At the r2SCAN level, WScN in P4/nmm, no. 129 shows a computed band gap E_g of 0.00 eV. According to HSE06, Zr₂HfO₆ in P4₂/mnm, no. 136 has a computed band gap E_g of 5.41 eV. According to HSE06, SrTeSe₃ in Pnma, no. 62 has a computed band gap E_g of 0.35 eV. At the evGW0 level, AuRbO₂ in Cmcm, no. 63 shows a computed band gap E_g of 4.50 eV. According to HSE06, CdInBr3 in Pnma has a computed band gap E_g of 1.84 eV. At the r2SCAN+U level, CuRu2O6 in Immm shows a computed band gap E_g of 0.05 eV. At the HSE06 level, Zn₃MgO₄ in Cm, no. 8 shows a computed band gap E_g of 3.06 eV. As measured, Zn3MgO4 (alloy, P63mc) has a band gap of 3.83 eV (film, optical absorption). According to HSE06, MoZnCeO₆ in P2₁2₁2, no. 18 has a computed band gap E_g of 3.83 eV. At the HSE06 level, Mg32TeSe25S6 in P3m1 shows a computed band gap E_g of 3.69 eV. At the r2SCAN level, RbBa₂O₅P in I4/mcm, no. 140 shows a computed band gap E_g of 3.35 eV. At the HSEsol level, In₁₅BeAs₁₅Se in R3m, no. 160 shows a computed band gap E_g of 0.50 eV. According to r2SCAN+rVV10, Zn₇Hg₇GdLiSe₈S₈ in Cm, no. 8 has a computed band gap E_g of 0.74 eV.